DFT results

Task: estimate the r2SCAN+rVV10 result for Te2Se (space group P-3m1).
Answer: formation energy from the elements 0.06 eV atom⁻¹

Task: estimate the r2SCAN meta-GGA result for TiZr4HfMg2N8 (space group C2/m).
Answer: average volume per atom 11.3 A^3/atom

Q: What does r2SCAN meta-GGA give for Ir5Y2B2 (space group R-3m)?
A: The average volume per atom is 15.0 A^3/atom.

Task: estimate the r2SCAN meta-GGA result for Sn2Ti4C3 (space group P-3m1).
Answer: average volume per atom 13.7 A^3/atom

Task: estimate the r2SCAN meta-GGA result for Ba3Nb8HO13 (space group Cmmm).
Answer: specific surface energy of the easiest face in its most favourable termination 0.61 J m⁻² and work function Φ for the most stable facet and termination 1.01 eV

Task: estimate the r2SCAN+rVV10 result for PbSiO4 (space group I4_1/amd).
Answer: elastic shear modulus 70 GPa and Young's modulus of elasticity 184 GPa

Q: What does r2SCAN+rVV10 give for Ag2SiS3 (space group Cmc2_1)?
A: The formation energy from the elements is -0.45 eV atom⁻¹.

Q: What does DD-r2SCANH with spin-orbit coupling give for K2Cu2HfTe4 (space group C222)?
A: The DD-r²SCANH direct–fundamental gap difference Eg,dir − Eg is 0.21 eV.

Q: What does r2SCAN+U give for PdGe7V8O32 (space group Fmm2)?
A: The density ρ is 5.50 g/cm³ and the energy relative to the most stable decomposition products is 19 meV atom⁻¹.

Task: estimate the HSE06 hybrid DFT result for RbTa3O9 (space group C2/m).
Answer: magnetization M 0.00 μB per atom

Task: estimate the r2SCAN+rVV10 result for InPO4 (space group P2_1/c).
Answer: average volume per atom 12.6 A^3/atom
As measured, InPO4 (Cmcm) has a volume of 11.75 Å³/atom (diffraction).

Q: What does r2SCAN+rVV10 give for ZnP6ON10 (space group C2/m)?
A: The bulk modulus B0 is 179 GPa.

Q: What does r2SCAN meta-GGA give for Zn3SeS2 (space group I-4m2)?
A: The magnetization M is 0.00 μB per atom.

Task: estimate the r2SCAN+rVV10 result for Ba2ScRuAsO3 (space group P4/nmm).
Answer: bulk modulus B0 100 GPa

Q: What does HSE06, as a correction to r2SCAN+rVV10 give for the (001) surface of GeNb2Mo2S8 (space group Cmce) (against: TiO2)?
A: The ionisation energy calculated with HSE06 is 4.97 eV and the depth of the HSE06 conduction band minimum below the vacuum level is 3.84 eV.

Task: estimate the HSE06 hybrid DFT result for GaYCaSe4 (space group Pnma).
Answer: calculated Eg 2.74 eV